DFT results

## tetragonal CaCu₂Al₂ (space group I4/mmm, No. 139), (1 0 0) slab, film 4.1 angstroms in thickness
SevenNet-0 (machine-learned potential) results
specific surface energy: 0.94 J/m^2

## orthorhombic Ti₃VO₈ (space group Immm, No. 71)
PBEsol results
total magnetic moment per atom: 0.08 μ_B/atom

## monoclinic Al₂GeSiO₇ (space group Cc, No. 9), neutral vacant O site (site 4 of 7), relative to the pure elements, supercell of 44 atoms
r2SCAN results
formation enthalpy: 5.14 eV

## Li2ZnSnSe4 (space group Pc), Pb substituting for Li (site 1 of 2), 1 in 8
HSE06 results
computed largest energy gap near the Fermi level: 1.251 eV
computed ε(lowest unoccupied) − ε(highest occupied): 0.518 eV
net spin magnetic moment per cell: 1 μB
maximum atom-resolved spin moment: 0.168 μB
measured: undoped Li2ZnSnSe4 (Pc): band gap 2.0 eV (powder, diffuse reflectance)

## monoclinic Ga₄SeS₃Te₂ (space group Cm, No. 8)
HSE06 results
volume: 27.0 Å^3/atom

## monoclinic ordered Ge₀.₅₆₂₅Si₀.₄₃₇₅ (space group Cm, No. 8), Al on the Ge site (site 8 of 9), on 1 of 18 sublattice sites
r²SCAN+SOC results
remark: doubtful: it includes the strain energy of another functional's geometry
ΔE_sub: 0.57 eV

## orthorhombic Ir₂Co₃Ag (space group Pmm2, No. 25)
r2SCAN results
total magnetic moment per atom: 0.99 μ_B/atom

## tetragonal Ca₂LaCu (space group P4mm, No. 99), (1 1 0) slab, film 10.2 angstroms in thickness
LDA results
work function φ: 2.86 eV

## trigonal Zr₃SSe₄Te (space group P3m1, No. 156), neutral vacant Te site, relative to the pure elements, supercell of 36 atoms
HSE06+D3(BJ) results
remark: doubtful: it includes the strain energy of another functional's geometry
formation enthalpy: 3.58 eV

## cubic trimagnesium dinitride, Ni on the Mg site, on 1 of 24 sublattice sites
PBEsol results
ΔE_sub: 3.02 eV

## orthorhombic KH₂MnPO₅ (space group Pmn2₁, No. 31), (1 0 0) slab, film 11.3 angstroms in thickness
HSE06 results
remark: not the ground state
computed electronic band gap: 4.38 eV

## orthorhombic LaYSc₂O₆ (space group Pmn2₁, No. 31), (0 1 0) slab, film 11.5 angstroms in thickness
HISS+SOC results
EA: 1.60 eV

## antiperovskite MgCo3C (space group Pm-3m)
LDA results
DOS within ~0.4 eV of EF: 0.967 states/eV per atom
degree of spin polarisation around EF: -22.62 %
maximum atom-resolved spin moment: 0.298 μB

## γ-copper(II) molybdate (space group P-1, No. 2), F on the O site (site 6 of 12), on 1 of 24 sublattice sites
r2SCAN results
computed largest energy gap near the Fermi level: 0.538 eV
computed ε(lowest unoccupied) − ε(highest occupied): 0.000 eV

## monoclinic Ni₃In₄ (space group C2/m, No. 12), (1 1 0) slab, film 11.6 angstroms in thickness
WC results
DOS within ~0.2 eV of EF: 0.610 states/eV per atom

## Cd2Pt2SiGe (space group Pmc21)
LDA results
remark: doubtful: it includes the strain energy of another functional's geometry
formation energy from the elements: -0.36 eV atom⁻¹